Calculated properties

CaOs₂Be₃ (space group P6/mmm, No. 191); a learned potential, on a structure that the potential relaxed and DFT didn't; volume of the MLFF-optimized structure without DFT optimization 13.63 Å³/atom; E_f (MLIP energy and geometry, not DFT-relaxed) 0.011 eV atom⁻¹; ML-potential decomposition energy (negative if stable, structure relaxed by the potential and not by DFT) 245 meV atom⁻¹
Zn2SbN (space group P63/mmc); a learned potential, on a structure that the potential relaxed and DFT didn't; volume of the MLFF-optimized structure without DFT optimization 15.45 Å³/atom; E_f (MLIP energy and geometry, not DFT-relaxed) 0.128 eV atom⁻¹; ML-potential decomposition energy (negative if stable, structure relaxed by the potential and not by DFT) 190 meV atom⁻¹
Ti₂Nb₃MoGa₂ (space group C2, No. 5); a learned potential, on a structure that the potential relaxed and DFT didn't; volume of the MLFF-optimized structure without DFT optimization 16.41 Å³/atom; E_f (MLIP energy and geometry, not DFT-relaxed) -0.237 eV atom⁻¹; ML-potential decomposition energy (negative if stable, structure relaxed by the potential and not by DFT) 114 meV atom⁻¹
BeVF₄ (space group Cmcm, No. 63); a learned potential, on a structure that the potential relaxed and DFT didn't; volume of the MLFF-optimized structure without DFT optimization 11.31 Å³/atom; E_f (MLIP energy and geometry, not DFT-relaxed) -3.218 eV atom⁻¹; ML-potential decomposition energy (negative if stable, structure relaxed by the potential and not by DFT) 33 meV atom⁻¹
LaNiC (space group P4₂/mmc, No. 131); a learned potential, on a structure that the potential relaxed and DFT didn't; volume of the MLFF-optimized structure without DFT optimization 17.32 Å³/atom; E_f (MLIP energy and geometry, not DFT-relaxed) -0.277 eV atom⁻¹; ML-potential decomposition energy (negative if stable, structure relaxed by the potential and not by DFT) 47 meV atom⁻¹
Na₃LaTa₄O₁₂ (space group Im-3, No. 204); a learned potential, on a structure that the potential relaxed and DFT didn't; volume of the MLFF-optimized structure without DFT optimization 12.04 Å³/atom; E_f (MLIP energy and geometry, not DFT-relaxed) -2.993 eV atom⁻¹; ML-potential decomposition energy (negative if stable, structure relaxed by the potential and not by DFT) 25 meV atom⁻¹
HoMgB₄ (space group Cmmm, No. 65); a learned potential, on a structure that the potential relaxed and DFT didn't; volume of the MLFF-optimized structure without DFT optimization 10.59 Å³/atom; E_f (MLIP energy and geometry, not DFT-relaxed) -0.443 eV atom⁻¹; ML-potential decomposition energy (negative if stable, structure relaxed by the potential and not by DFT) 68 meV atom⁻¹
CsNiPb₄ (space group I4/mcm, No. 140); a learned potential, on a structure that the potential relaxed and DFT didn't; volume of the MLFF-optimized structure without DFT optimization 32.14 Å³/atom; E_f (MLIP energy and geometry, not DFT-relaxed) -0.083 eV atom⁻¹; ML-potential decomposition energy (negative if stable, structure relaxed by the potential and not by DFT) 45 meV atom⁻¹
Y₃AlTe₄Se₂ (space group Cmc2₁, No. 36); a learned potential, on a structure that the potential relaxed and DFT didn't; volume of the MLFF-optimized structure without DFT optimization 29.42 Å³/atom; E_f (MLIP energy and geometry, not DFT-relaxed) -1.543 eV atom⁻¹; ML-potential decomposition energy (negative if stable, structure relaxed by the potential and not by DFT) 26 meV atom⁻¹
Bi₂Hg₄TaF₁₂ (space group P1, No. 1); a learned potential, on a structure that the potential relaxed and DFT didn't; volume of the MLFF-optimized structure without DFT optimization 18.24 Å³/atom; E_f (MLIP energy and geometry, not DFT-relaxed) -2.163 eV atom⁻¹; ML-potential decomposition energy (negative if stable, structure relaxed by the potential and not by DFT) 51 meV atom⁻¹
Sr₂AuSi₃ (space group C222₁, No. 20); a learned potential, on a structure that the potential relaxed and DFT didn't; volume of the MLFF-optimized structure without DFT optimization 22.52 Å³/atom; E_f (MLIP energy and geometry, not DFT-relaxed) -0.540 eV atom⁻¹; ML-potential decomposition energy (negative if stable, structure relaxed by the potential and not by DFT) 79 meV atom⁻¹
LiTi₅Tc₃ (space group P3m1, No. 156); a learned potential, on a structure that the potential relaxed and DFT didn't; volume of the MLFF-optimized structure without DFT optimization 15.06 Å³/atom; E_f (MLIP energy and geometry, not DFT-relaxed) -0.244 eV atom⁻¹; ML-potential decomposition energy (negative if stable, structure relaxed by the potential and not by DFT) 86 meV atom⁻¹
Hf₂TiNbN₄ (space group R-3m, No. 166); a learned potential, on a structure that the potential relaxed and DFT didn't; volume of the MLFF-optimized structure without DFT optimization 10.81 Å³/atom; E_f (MLIP energy and geometry, not DFT-relaxed) -1.665 eV atom⁻¹; ML-potential decomposition energy (negative if stable, structure relaxed by the potential and not by DFT) 55 meV atom⁻¹
Ir2PtSi4 (space group Pnma); a learned potential, on a structure that the potential relaxed and DFT didn't; volume of the MLFF-optimized structure without DFT optimization 14.47 Å³/atom; E_f (MLIP energy and geometry, not DFT-relaxed) -0.572 eV atom⁻¹; ML-potential decomposition energy (negative if stable, structure relaxed by the potential and not by DFT) 73 meV atom⁻¹
Cu₂Hg₃Ga₂S₂Cl₆ (space group P-1, No. 2); a learned potential, on a structure that the potential relaxed and DFT didn't; volume of the MLFF-optimized structure without DFT optimization 24.02 Å³/atom; E_f (MLIP energy and geometry, not DFT-relaxed) -0.812 eV atom⁻¹; ML-potential decomposition energy (negative if stable, structure relaxed by the potential and not by DFT) 46 meV atom⁻¹
Ti₃B₅C (space group R32, No. 155); a learned potential, on a structure that the potential relaxed and DFT didn't; volume of the MLFF-optimized structure without DFT optimization 8.25 Å³/atom; E_f (MLIP energy and geometry, not DFT-relaxed) -0.885 eV atom⁻¹; ML-potential decomposition energy (negative if stable, structure relaxed by the potential and not by DFT) 91 meV atom⁻¹
Li2Pd5AgH7 (space group Pmmm); a learned potential, on a structure that the potential relaxed and DFT didn't; volume of the MLFF-optimized structure without DFT optimization 8.66 Å³/atom; E_f (MLIP energy and geometry, not DFT-relaxed) -0.177 eV atom⁻¹; ML-potential decomposition energy (negative if stable, structure relaxed by the potential and not by DFT) 51 meV atom⁻¹
W₃Ge₅As (space group P4/nmm, No. 129); a learned potential, on a structure that the potential relaxed and DFT didn't; volume of the MLFF-optimized structure without DFT optimization 15.36 Å³/atom; E_f (MLIP energy and geometry, not DFT-relaxed) 0.089 eV atom⁻¹; ML-potential decomposition energy (negative if stable, structure relaxed by the potential and not by DFT) 113 meV atom⁻¹
Sb₄As₂Te₃ (space group P-3m1, No. 164); a learned potential, on a structure that the potential relaxed and DFT didn't; volume of the MLFF-optimized structure without DFT optimization 28.02 Å³/atom; E_f (MLIP energy and geometry, not DFT-relaxed) -0.032 eV atom⁻¹; ML-potential decomposition energy (negative if stable, structure relaxed by the potential and not by DFT) 43 meV atom⁻¹
Tl₂ReTcS₄ (space group P1, No. 1); a learned potential, on a structure that the potential relaxed and DFT didn't; volume of the MLFF-optimized structure without DFT optimization 22.33 Å³/atom; E_f (MLIP energy and geometry, not DFT-relaxed) -0.508 eV atom⁻¹; ML-potential decomposition energy (negative if stable, structure relaxed by the potential and not by DFT) 21 meV atom⁻¹
Ir₄PbSn₃ (space group P-6m2, No. 187); a learned potential, on a structure that the potential relaxed and DFT didn't; volume of the MLFF-optimized structure without DFT optimization 19.37 Å³/atom; E_f (MLIP energy and geometry, not DFT-relaxed) -0.117 eV atom⁻¹; ML-potential decomposition energy (negative if stable, structure relaxed by the potential and not by DFT) 84 meV atom⁻¹
La₂AsN₃ (space group Cm, No. 8); a learned potential, on a structure that the potential relaxed and DFT didn't; volume of the MLFF-optimized structure without DFT optimization 16.55 Å³/atom; E_f (MLIP energy and geometry, not DFT-relaxed) -0.847 eV atom⁻¹; ML-potential decomposition energy (negative if stable, structure relaxed by the potential and not by DFT) 170 meV atom⁻¹
CaTl₂ (space group P6₂22, No. 180); a learned potential, on a structure that the potential relaxed and DFT didn't; volume of the MLFF-optimized structure without DFT optimization 28.00 Å³/atom; E_f (MLIP energy and geometry, not DFT-relaxed) -0.318 eV atom⁻¹; ML-potential decomposition energy (negative if stable, structure relaxed by the potential and not by DFT) 64 meV atom⁻¹
KBeSb (space group P6₃/mmc, No. 194); a learned potential, on a structure that the potential relaxed and DFT didn't; volume of the MLFF-optimized structure without DFT optimization 26.94 Å³/atom; E_f (MLIP energy and geometry, not DFT-relaxed) -0.342 eV atom⁻¹; ML-potential decomposition energy (negative if stable, structure relaxed by the potential and not by DFT) -9 meV atom⁻¹
Li2Ru15Cu3 (space group P-6m2); a learned potential, on a structure that the potential relaxed and DFT didn't; volume of the MLFF-optimized structure without DFT optimization 13.33 Å³/atom; E_f (MLIP energy and geometry, not DFT-relaxed) 0.049 eV atom⁻¹; ML-potential decomposition energy (negative if stable, structure relaxed by the potential and not by DFT) 51 meV atom⁻¹
Re5Os2Pt (space group Amm2); a learned potential, on a structure that the potential relaxed and DFT didn't; volume of the MLFF-optimized structure without DFT optimization 14.39 Å³/atom; E_f (MLIP energy and geometry, not DFT-relaxed) -0.124 eV atom⁻¹; ML-potential decomposition energy (negative if stable, structure relaxed by the potential and not by DFT) 38 meV atom⁻¹
Hf₄Si₃ (space group Cmcm, No. 63); a learned potential, on a structure that the potential relaxed and DFT didn't; volume of the MLFF-optimized structure without DFT optimization 17.85 Å³/atom; E_f (MLIP energy and geometry, not DFT-relaxed) -0.713 eV atom⁻¹; ML-potential decomposition energy (negative if stable, structure relaxed by the potential and not by DFT) 131 meV atom⁻¹
HgTaO₃ (space group P4₁2₁2, No. 92); a learned potential, on a structure that the potential relaxed and DFT didn't; volume of the MLFF-optimized structure without DFT optimization 14.68 Å³/atom; E_f (MLIP energy and geometry, not DFT-relaxed) -2.287 eV atom⁻¹; ML-potential decomposition energy (negative if stable, structure relaxed by the potential and not by DFT) -8 meV atom⁻¹
Hf₃MoAl₂ (space group P-3m1, No. 164); a learned potential, on a structure that the potential relaxed and DFT didn't; volume of the MLFF-optimized structure without DFT optimization 18.45 Å³/atom; E_f (MLIP energy and geometry, not DFT-relaxed) -0.343 eV atom⁻¹; ML-potential decomposition energy (negative if stable, structure relaxed by the potential and not by DFT) 12 meV atom⁻¹
RhBi3 (space group R-3c); a learned potential, on a structure that the potential relaxed and DFT didn't; volume of the MLFF-optimized structure without DFT optimization 26.17 Å³/atom; E_f (MLIP energy and geometry, not DFT-relaxed) -0.036 eV atom⁻¹; ML-potential decomposition energy (negative if stable, structure relaxed by the potential and not by DFT) 110 meV atom⁻¹
W₂N₃ (space group P6₃/mmc, No. 194); a learned potential, on a structure that the potential relaxed and DFT didn't; volume of the MLFF-optimized structure without DFT optimization 10.90 Å³/atom; E_f (MLIP energy and geometry, not DFT-relaxed) 0.008 eV atom⁻¹; ML-potential decomposition energy (negative if stable, structure relaxed by the potential and not by DFT) 384 meV atom⁻¹
Ca₂BN₂Cl (space group R-3m, No. 166); a learned potential, on a structure that the potential relaxed and DFT didn't; volume of the MLFF-optimized structure without DFT optimization 17.42 Å³/atom; E_f (MLIP energy and geometry, not DFT-relaxed) -1.692 eV atom⁻¹; ML-potential decomposition energy (negative if stable, structure relaxed by the potential and not by DFT) 10 meV atom⁻¹; vs measured: Ca2BN2Cl (Pnma): volume 16.94 Å³/atom (diffraction)